First-principles data

orthorhombic Pca2₁ HfO₂, (101) film at -3% in-plane biaxial strain, single-domain switching via the tetragonal structure
functional: r2SCAN+rVV10
remark: the tetragonal structure is no minimum here, so the path may pass by others
saddle-point volume per cation site: 32.26 Å3
computed energy gap (at the transition state): 5.20 eV

amorphous TiO2 with 4.1 OH per nm², reaction Hf(MeCp)2Me2 → Hf(MeCp)2Me* + Me* (Hf(MeCp)2Me2 = dimethylbis(methylcyclopentadienyl)hafnium), 1.46 nm² cell
functional: r2SCAN+rVV10
remark: not checked against measurements; one patch of a glass that a learned potential made; the path runs on past a lower product
reaction energy before product desorption, relative to the separated reactants: -1.10 eV

glassy InGaZnO₄, O atom (neighbours Zn at 2.05 Å (which has 4 O), In at 2.14 Å (5 O), In at 2.17 Å (6 O), In at 2.43 Å (5 O); 2.58 Å from the defect) at an O vacancy (charge +1; the missing O was bonded to 1 In, 1 Ga and 1 Zn; nearest metals In at 1.9 Å, Zn at 2.1 Å, Ga at 2.3 Å, In at 3.0 Å and In at 3.4 Å)
functional: LAK on r2SCAN geometries
remark: a learned potential made the glass; it may ionize in a larger cell; this form is never the stable one in HSE06
local s spin magnetization inside the PAW sphere: 0.006 electrons
p contribution to the atom's net spin in its projector augmented-wave (PAW) sphere: 0.052 electrons

shorted thin-film capacitor of wurtzite-structured Al₀.₆₇Sc₀.₃₃N(0001) with Ti-terminated TiN(111) as top and bottom electrodes, 16 cation layers thick, ordered alloy with minority cations in zigzag chains, rock-salt TiN strained to match the film, abrupt interfaces, single domain
functional: HSE06 band edges on the r2SCAN+rVV10 line-up
remark: this method missed its lab check; the electrode is strained by up to 5.6%
Φ_n (P pointing away from the interface): 0.98 eV
n-type Schottky barrier with polarisation pointing towards the interface: 2.10 eV
φ_Bp at the interface where P points from the electrode into the film: 3.28 eV
Φ_p (P pointing toward the interface): 2.16 eV

α-cristobalite SiO₂(101) with 4.9 single Si-OH groups per nm², reaction O-SiHCl2* + H2O + H2O → O-SiHCl(OH)* + HCl + H2O (co-reactant's ligand exchange; following O-H* + SiHCl3 → O-SiHCl2* + HCl; the grafted Si is bonded to one O of the surface), 1.63 nm² slab cell
functional: HSE06-D3(BJ)//r2SCAN+rVV10
remark: r2SCAN+rVV10 missed its lab check on barriers; a higher saddle may lie on the way
E_a (relative to the adsorbed state): 0.64 eV
apparent activation energy (TS relative to the separated reactants): -0.61 eV
barrier for the back reaction of the adsorbed products: 0.52 eV
overall reaction barrier, maximum energy rise from any state to a subsequent state, including product desorption: 0.96 eV

atomic H adsorbed on Si(111), with one OH on each top Si atom, θ = 0.87 nm⁻²
functional: rev-vdW-DF2//r2SCAN+rVV10
remark: not checked against measurements; an idealized termination; a bond of the surface opens
adsorption energy E_ads (negative = exothermic): -1.24 eV
adsorption energy relative to ½ H₂: 1.19 eV

In-Ga-Zn oxide (amorphous, 4:2:3 metal atomic ratio), In atom (neighbours O at 2.05, 2.15, 2.15, 2.18 and 2.25 Å; nearest metal Zn at 3.00 Å; 5.08 Å from the defect) at an O vacancy (charge +1; the missing O was bonded to 1 In, 1 Ga and 2 Zn; nearest metals Ga at 1.9 Å, Zn at 2.2 Å, Zn at 2.2 Å, In at 2.9 Å and Ga at 3.2 Å)
functional: r²SCAN
remark: a learned potential made the glass; this form is never the stable one in HSE06
local s spin magnetization inside the PAW sphere: 0.002 electrons
p contribution to the atom's net spin in its projector augmented-wave (PAW) sphere: 0.001 electrons
d-orbital spin population in the atom's PAW sphere: 0.000 electrons

CH2NH adsorbed on Al/Ni-terminated NiAl(110)
functional: rev-vdW-DF2
vibrational zero-point energy change accompanying adsorption: 0.07 eV
Bader charge on the adsorbate (net): -1.27 e
work function change upon adsorption at one adsorbate per 0.94 nm²: -0.37 eV
upper end of the adsorbate's harmonic vibrational spectrum: 3350 cm⁻¹

B2 HfOs
functional: GGA-PBEsol
lattice parameter a: 3.224 Å
experiment: a = 3.239 Å (diffraction)

hexagonal Ru (space group P6₃/mmc), pair of substitutional titanium atoms on the Ru sublattice, 96-site supercell, pair separation 4.19 Å, lattice-site separation 4.27 Å, 3 common host neighbors
functional: RPBE on rescaled r2SCAN geometries
remark: the same calculation in r2SCAN missed its lab check on indium's pairs in Cu and Ag
binding energy (positive for attraction): -0.166 eV

cubic Cu (space group Fm-3m), Cl substituting for Cu at an intrinsic stacking fault (ISF) on (111)
functional: r²SCAN
remark: this method missed its lab check
Δγ per 1% of sites (dilute random solution estimate): -10.1 mJ/m²

bare Mo(110), surface Mo atom (bonded to H and 10 Mo; level with the adsorbate-free surface's top heavy atom; one of 2 alike) beside the adsorbed product of the step EtSH → SEt* + H* (EtSH dissociates at a bond to H), coverage 0.89 per nm²
functional: r2SCAN+rVV10
remark: the product may have lower forms
d(Mo–H): 2.05 Å
lower end of the Mo–Mo bond-length range: 2.67 Å
upper end of the Mo–Mo bond-length range: 3.14 Å

the gas-phase dissociative electron attachment e⁻ + TaI2 → TaI⁻ + I
functional: ωB97M-V//ωB97X-D3(BJ)
remark: not checked against measurements; includes a large, rough spin-orbit shift; a ground state's spin is unsure
thermodynamic threshold (T = 0 K): 1.92 eV

one Pt adatom on free-standing monolayer h-BN with a tetravacancy (one N and its three neighbours removed) with O substituted at all 6 rim sites
functional: r2SCAN+rVV10
remark: not checked against measurements
through-plane migration barrier across the sheet from the landing site: 0.66 eV

low-k organosilicate glass (SiCOH) with a 1:1 CH3:Si ratio (Si₂₂C₂₂O₃₃H₆₆ supercell), reaction Si-O + HF → Si-F + H-O of one molecule with one Si-O bond, scission of a representative 1.63 Å bond, with 3 O and 1 C around the attacked silicon and 2 Si subtending 148° at the leaving oxygen
functional: r2SCAN+rVV10
remark: not checked against measurements; the glass is a bond-switching model
E(pre-reaction complex) − E(empty glass) − E(free molecule): -0.43 eV

tBuOH adsorbed on amorphous Al2O3 with 7.2 OH per nm², adsorbed as the whole molecule, 0.90 per square nanometre
functional: rev-vdW-DF2//r2SCAN+rVV10
remark: not checked against measurements; one small patch, and a learned potential made the glass; the surface is metastable, as it has a lower form
adsorption energy E_ads (negative = exothermic): -1.05 eV